Calculated properties

PET-OMAD-S (machine-learned potential) gives MgYZr2C [P4/mmm] (remark: without LO-TO splitting) a highest optical phonon frequency at Γ of 497 cm^-1.
DFT (PBEsol) predicts that hexagonal NdCsS2 [P6_3/mmc] ((0001)-plane biaxial strain: +3%) has a magnetic moment per atom of 0.75 Bohr magnetons per atom.
r2SCAN meta-GGA predicts that wurtzite AlN [P63mc] has a mean κ_lat (T = 300 K) of 332.9 W/m-K, a lattice contribution to the thermal conductivity normal to the c axis at 300 K of 344.9 W/m-K, a κ_ph ∥ c at 300 K of 309.0 W/m-K and a mean phonon thermal conductivity κ_ph at 300 K, excluding phonon-isotope scattering of 333.3 W/m-K. In experiments on AlN (P63mc), the thermal conductivity is 260 W/(m K) (ceramic, >99.8% purity), the thermal conductivity is 170 W/(m K) (packaging ceramic) and the thermal conductivity is 285 W/(m K) (hexagonal).
PET-OMAD-S (machine-learned potential) predicts that GaAl2BSb4 [Amm2] has a volume per atom of 25.9 Å³/atom.
PET-OMat-S (machine-learned potential) predicts that hexagonal SnAg5 [P-62m] ((0001)-plane biaxial strain: -1%) has a volume per atom of 18.7 Å³/atom.
HSE06 hybrid DFT gives rhombohedral SnNiF6 [R-3] ([0001] axis strained by -3%, remaining dimensions unchanged) (remark: without LO-TO splitting) a highest optical phonon frequency at Γ of 640 cm^-1.
DFT (PBEsol) predicts that monoclinic Cu8NiCo [P2/m] has a volume per atom of 11.1 Å³/atom.
HSE06 hybrid DFT gives tetragonal GaInMgTe4 [I-4] a calculated lowest direct bandgap of 2.115 eV and a hole effective mass m_h* harmonically averaged over directions of 0.306 m₀.
r²SCAN+D3(BJ) gives CrB-type NbB [Cmcm] (+1.6% biaxial strain in the (001) plane) a volume per atom of 11.5 Å³/atom. Experiment gives unstrained NbB (Cmcm) a volume of 11.39 Å³/atom (diffraction).
r2SCAN meta-GGA predicts that orthorhombic SnIn2TeO8 [Cmmm] has an effective mass of electrons of 0.22 m₀.
r2SCAN meta-GGA predicts that rhombohedral Ga6InSb5As2 [R3m] has a near-Fermi-level density of states (DOS, window half-width ≈ 0.4 eV) of 0.042 states/eV per atom.
EAM (force field) gives tetragonal CoTa2 [I4/mcm] ((110)-plane biaxial strain: -1%) a volume per atom of 15.6 Å³/atom. As measured, unstrained CoTa2 (I4/mcm) has a volume of 15.49 Å³/atom (diffraction).